Computed values

| formula | space group | system | measured | functional | mean atomic volume [Å^3/atom] |
|---|---|---|---|---|---|
| monoclinic O5TaV | C2/m | -1% biaxial strain in the (001) plane | unstrained O5TaV (Pnma): volume 16.19 Å³/atom (diffraction) | DFT-PBE | 16.3 |